First-principles data

PET-OMAD-S (machine-learned potential) predicts that W3Al in No. 71 has a mean atomic volume of 15.4 Å^3/atom.

PBEsol predicts that AgHg5Cu in Imm2 (on the lattice of AgAu5Cu) has a N(E) within ~0.2 eV of E_F of 0.288 states/eV per atom.

PET-MAD-S 1.6 (machine-learned potential) predicts that ScSeF in No. 186 has a ΔH_f of -2.83 eV atom⁻¹.

MACE-MPA-0 (machine-learned potential) gives ZnDySi in No. 187 a Hill shear modulus of 63.26 GPa, a Young's modulus E in the Hill approximation of 153.7 GPa, a C11 of 200.0 GPa, a C12 of 52.66 GPa, a C13 of 47.41 GPa and a C33 of 130.1 GPa.

rVV10 gives C10H14O4Pt in No. 2 (-2.4% (001) biaxial strain) (remark: doubtful) a m_h* (harmonic average over directions) of 1.912 m0.

mBEEF predicts that a sheet of Nb2S3Te (+1.6% uniaxial strain along a shortest lattice vector) (remark: doubtful) has a WF of 6.13 eV.

PET-OMat-S (machine-learned potential) predicts that Zn6Zr3HfSc2 in No. 107 (+2% (001) biaxial strain) has a strain-induced change in total energy of 3.433 meV per atom and an average in-plane stress (tensile positive) of 1.524 GPa.

r2SCAN predicts that Al2Cu4NiTi in No. 47 (+2% (010) biaxial strain) has a N(E) within ~0.2 eV of E_F of 0.551 states/eV per atom.

HSE06 predicts that Ag2W2NbAl3 in No. 25 (P = 3 GPa) has a calculated band gap of 0.00 eV.

HSE06 gives HfPb2O4 in No. 139 a calculated lowest direct bandgap of 2.827 eV.

HSE06 predicts that BeNaKGeCl6 in No. 146 (+1% (0001) biaxial strain) has a calculated band gap of 5.31 eV.

r2SCAN predicts that BaGe7P12 in No. 148 (-2% (0001) biaxial strain) has a length of lattice vector a of 12.46 Å, a unit cell dimension c of 9.427 Å, a mass density of 3.996 g/cm3, a mean nearest-neighbour distance of 2.295 Å, a minimum first-shell distance around Ge of 2.275 Å and a maximum first-shell bond length around germanium of 2.534 Å. Experimentally, unstrained BaGe7P12 (R-3) has a = 12.631 Å (powder X-ray diffraction).

PBEsol+SOC predicts that Heusler AlCo2Nb in No. 225 has a N(E) within ~0.2 eV of E_F of 0.359 states/eV per atom, a maximum site-projected spin moment of 1.003 μ_B and a maximum magnitude of the site-projected orbital moment of 0.036 μ_B. Experiment gives it an ordered moment of 0.67 μB (for Co).

PBEsol gives ζ′-SnAu5 a calculated band gap of 0.00 eV. In experiments on it, the band gap is 0 eV (a metal, no gap).

r²SCAN+D3(BJ)-ATM gives MgSO in No. 44 a ΔH_f of -1.42 eV atom⁻¹.

r2SCAN gives Sn2Ir2La in No. 139 a ΔH_f of -0.58 eV atom⁻¹.